Calculated properties

crystal; space group; case; functional; remark; result; measured
Li3Hf2Ir3B; R3m, No. 160; -; PET-OMat-S (machine-learned potential); without LO-TO splitting; top zone-centre optical mode 650 cm⁻¹; -
HfTaN2; P4/mmm, No. 123; -; DFT-r2SCAN; -; cell volume per atom 11.1 Å^3/atom; -
CsCl-type RuSi; Pm-3m; -3% uniaxial strain along [110]; DFT-r2SCAN; -; lowest zone-center optical phonon frequency (negative if imaginary) 186.4 cm⁻¹; -
TiC; P63mc; -; DFT-r2SCAN; -; cell volume per atom 11.1 Å^3/atom; TiC (Fm-3m): volume = 10.13 Å³/atom (diffraction)
Mg2Zn3S4Se; R3m, No. 160; -; PET-OMat-S (machine-learned potential); -; ΔH_f -1.00 eV/atom; -
RuCoTiSi6; I4mm, No. 107; -; PET-OMat-S (machine-learned potential); -; ΔH_f -0.34 eV/atom; -
Ge2SbAsTe5; P3m1, No. 156; -; HSE06@PBE; doubtful: the step to a band edge, which was taken from another method's bands, may not hold here; computed energy band gap 0.30 eV; -
In2AlAs3; I-4m2; -2.4% biaxial strain in the (110) plane; DFT-PBE; -; "E(ε) − E(0) 8.324 meV/atom; average in-plane stress (tensile positive) -2.074 GPa"; -
antifluorite K2SnCl6; -; -; DFT (LDA); -; computed energy band gap 2.17 eV; -
beta1-Ni3Si; -; -; CHGNet 0.3.0 (machine-learned potential); -; "Voigt–Reuss–Hill shear modulus 45.66 GPa; Young's modulus (Voigt–Reuss–Hill average) 128.0 GPa; elastic modulus C11 257.8 GPa; elastic modulus C12 196.4 GPa; elastic modulus C44 59.57 GPa; Poisson's ratio (Voigt–Reuss–Hill average) 0.402"; Young's modulus = 139.3 GPa
Li2LuCl5; I4/m; -2.25% uniaxial strain along [110]; DFT-PBE; -; computed E_g (direct) 4.857 eV; -
ScAlN2; C2/m, No. 12; -1.6% isotropic strain within the (010) plane; B3LYP; -; computed E_g (direct) 3.350 eV; -